NaCdAs (Pnma): calculated and measured properties

Volume
- calculated, PET-MAD-S 1.6 (machine-learned potential): 22.56 Å³/atom
- calculated, GGA-PBE: 23.43 Å³/atom
- calculated, r²SCAN+rVV10: 22.27 Å³/atom
- calculated, r²SCAN: 22.65 Å³/atom
- calculated, WC: 22.47 Å³/atom
- calculated, HSE: 22.87 Å³/atom
- calculated, HSE06+D3: 21.22 Å³/atom
- calculated, GGA-PBEsol: 22.29 Å³/atom
- experiment: 22.71 Å³/atom (diffraction)